DFT results

DFT-PBEsol predicts that Ta5VN6 in P-62m has a density of states within about 0.4 eV of the Fermi level of 0.158 states/eV per atom.
DFT (r2SCAN) predicts that trigonal Co$_{4}$Cu$_{3}$Al$_{7}$ in P3m1, no. 156 has a density of states within about 0.4 eV of the Fermi level of 0.432 states/eV per atom, a spin polarisation near the Fermi level of -28.16 % and a largest spin moment on one atom of 1.532 μB.
BLYP predicts that hexagonal Mo$_{4}$CP$_{2}$ in P$\bar{6}$2m, no. 189 has a density of states within about 0.4 eV of the Fermi level of 0.633 states/eV per atom.
DFT-PBEsol gives monoclinic ordered IrNiGe$_{0.75}$Si$_{1.25}$ in Pm, no. 6 (under +5.4% shear between [100] and [001]) a density of states within about 0.4 eV of the Fermi level of 0.342 states/eV per atom, an energy relative to the unstrained cell of 14.30 meV/atom and a shear stress of 6.183 GPa.
PW91 gives monoclinic Ti$_{2}$CrN$_{3}$ in C2/c, no. 15 a density of states within about 0.4 eV of the Fermi level of 0.490 states/eV per atom, a spin polarisation near the Fermi level of 0.38 % and a largest spin moment on one atom of 1.815 μB.
DFT-PBEsol predicts that L11 CoPt in R-3m (spins alternating (0001) planes) has a density of states within about 0.4 eV of the Fermi level of 1.473 states/eV per atom, a largest spin moment on one atom of 1.743 μB and an energy relative to the ferromagnetic start of 87.72 meV per Co atom. Experimentally, CoPt (P4/mmm) has an ordered moment of 1.7 μB (powder, for Co, neutron diffraction).
optB88-vdW predicts that Zr4SSeTe6 in P3m1 (cell parameters taken from Mo4SSeTe6) (remark: doubtful) has a density of states within about 0.4 eV of the Fermi level of 0.873 states/eV per atom.
r²SCAN+rVV10 gives monoclinic Ni$_{2}$AuAg in C2/m, no. 12 (collinear AFM, moments changing sign from one (100) plane to the next) a density of states within about 0.4 eV of the Fermi level of 0.910 states/eV per atom and a largest spin moment on one atom of 0.731 μB.
DFT-PBE gives trigonal Si$_{6}$CGe$_{5}$ in P3m1, no. 156 (P = 4 GPa) a density of states within about 0.4 eV of the Fermi level of 0.085 states/eV per atom.
rev-vdW-DF2 predicts that TaW2ZrS8 in Pmm2 has a density of states within about 0.4 eV of the Fermi level of 0.458 states/eV per atom.
DFT-PBE predicts that orthorhombic CoCuAl$_{2}$ in Cmmm, no. 65 (remark: doubtful) has a density of states within about 0.4 eV of the Fermi level of 0.606 states/eV per atom.
DFT-PBE gives triclinic Sc$_{2}$Nb$_{2}$AuAg in P1, no. 1 (Cm-ordered) a density of states within about 0.4 eV of the Fermi level of 0.801 states/eV per atom.
WC predicts that Ta10Ge3Si3 in Fmm2 has a density of states within about 0.4 eV of the Fermi level of 0.375 states/eV per atom.
DFT-PBEsol predicts that hexagonal LiZnC$_{12}$ in P6/mmm, no. 191 ((11$\bar{2}$0) biaxial strain, ε = -1.6%) has a density of states within about 0.4 eV of the Fermi level of 0.133 states/eV per atom.
DFT-PBE gives orthorhombic PdPt$_{2}$Se$_{3}$ in Cmc2$_{1}$, no. 36 (using the PdPt$_{2}$Te$_{3}$ cell parameters) a density of states within about 0.4 eV of the Fermi level of 0.626 states/eV per atom.
DFT-PBEsol predicts that rhombohedral ordered Hf$_{0.25}$Zr$_{0.75}$Se$_{2}$ in R$\bar{3}$m, no. 166 (under +5.4% shear between [0001] and [1$\bar{1}$00]) has a density of states within about 0.4 eV of the Fermi level of 0.370 states/eV per atom, an energy relative to the unstrained cell of 3.827 meV/atom and a shear stress of 1.147 GPa.